Simulation summary

| formula | symmetry | system | method | remark | result | observed |
|---|---|---|---|---|---|---|
| tetragonal K2SnCl6 | - | uniaxial strain ε = +1.5% along [001] | r2SCAN meta-GGA | - | computed E_g^dir 3.313 eV | - |
| ordered Ge0.25Si0.75C | P3m1 | under an applied pressure of 20 GPa | DFT (PBE) | - | effective mass of electrons 0.48 m_e | - |
| PtCoCu2 | R3m | - | SevenNet-l3i5 (machine-learned potential) | without LO-TO splitting | highest optical phonon frequency at Γ 289 cm⁻¹ | - |
| ZrTaAlC | P-6m2 | - | DFT-LDA | - | volume 15.1 Å3/atom | - |
| WN | I4/mmm | (001) plane strained biaxially by -1.2% | PET-OMAD-S (machine-learned potential) | - | volume 11.3 Å3/atom | unstrained WN (P-6m2): volume = 10.23 Å³/atom (diffraction) |
| ordered Mg0.5Cd0.5Te | P4/mmm | -1.5% strain along [001], no Poisson relaxation | revPBE | - | electronic DOS in a window of about ±0.2 eV centered on the Fermi energy 0.216 states/eV per atom; average Fermi velocity 4.483 10⁵ m/s | - |
| PbZrO3 | Amm2 | uniaxial strain ε = -2% along [010] | DFT (PBEsol) | - | computed band gap 2.57 eV | - |
| Mo3Ag | Pm-3n | - | DFT-LDA | - | softest optical mode frequency at q = 0 (negative if unstable) 106.8 cm⁻¹ | - |
| Ga2AlSb3 | Imm2 | - | SevenNet-l3i5 (machine-learned potential) | - | bulk modulus B 32 GPa | - |
| ordered Zr0.25Ti0.75O2 | Cmmm | (010) plane strained biaxially by -2.4% | PBEsol0 | - | computed E_g^dir 4.328 eV | - |
| bcc In | - | - | DFT (PBE) | - | electronic DOS in a window of about ±0.2 eV centered on the Fermi energy 0.462 states/eV per atom; average Fermi velocity 15.15 10⁵ m/s; elastic stiffness constant C11 33.47 GPa; elastic stiffness constant C12 33.99 GPa; elastic stiffness constant C44 8.93 GPa | - |
| MnCl2 | C2/m | (001) plane strained biaxially by -3% | rev-vdW-DF2 | - | lattice parameter a 6.117 Å; length of lattice vector b 3.539 Å; c 6.279 Å; ρ_calc 3.254 g/cm³; average distance from each atom to its closest neighbor 2.499 Å; shortest Cl–neighbor distance in the first coordination shell 2.499 Å | unstrained MnCl2 (C19, R-3m): density = 2.977 g/cm³ |